When Sr2CaAlO4F in Ima2 is calculated with HSEsol, the average volume per atom is 13.0 Å^3/atom.

We ran HSE06 on LiMgBN2 in #119 and found that its calculated lowest direct bandgap is 4.70 eV.

We ran r2SCAN+U on CoAlO3 in R-3 and found that its density is 5.21 g/cc and its E_compound − E_competing phases is 48 meV per atom.

We ran r2SCAN on Ti2PbBi in #5 and found that its largest atom-resolved magnetic moment is 0.77 μB, its net magnetization is 0.00 T, its abs(P(EF)) is 0.00 % and its E(lowest non-FM order) − E(FM) is -31 meV per magnetic atom.

When Cr2TiO8 in #198 is calculated with r2SCAN+rVV10, the density is 2.98 g/cc, the E_compound − E_competing phases is 12 meV per atom and the cohesive energy per atom is 5.35 eV/atom.

When Mg9W12(OH)2S24Br16 in #5 is calculated with r2SCAN, the formation energy per atom is -1.27 eV/atom.

We ran r2SCAN on the (31-1) surface of Sc3ZrP4 in C2/m and found that its WF is 3.93 eV.

When tetragonal Fe2B is calculated with revTPSS, the density is 7.76 g/cc and the D(EF) is 0.65 per eV per atom. In the lab, Fe2B (I4/mcm) shows a density of 7.32 g/cm³ (tetragonal).

We ran r2SCAN on Rb3Sc2AlF12 in #2 (spin-restricted) and found that its density is 3.51 g/cc and its cohesive energy per atom is 5.14 eV/atom.

We ran HSE06 on AuVO4 in #15 and found that its average volume per atom is 17.8 Å^3/atom.

When a (011)-oriented surface of monazite TbPO4 is calculated with band alignment in G0W0 (on r2SCAN's bands) (remark: 4f levels left out), the ionisation potential of the most stable crystal face from one-shot GW is 9.48 eV and the electron affinity χ of the lowest-energy surface from G_0W_0 is 0.20 eV.

We ran r2SCAN on CdTiO3 in Pna21 and found that its average volume per atom is 11.0 Å^3/atom. In the lab, it shows a volume of 11.03 Å³/atom (diffraction).

When the (100) surface of Hg4Ge23 in Pm-3n is calculated with r2SCAN (remark: may be polar), the specific surface energy is 0.96 J/m2.

When KHf2S4 in #11 is calculated with PBEsol, the average volume per atom is 24.5 Å^3/atom.

When a (100)-oriented surface of WPt3 in #8 is calculated with r2SCAN, the specific surface energy is 2.49 J/m2.

We ran r2SCAN+rVV10 on a (0001)-oriented surface of hexagonal MgB2 and found that its WF is 3.68 eV.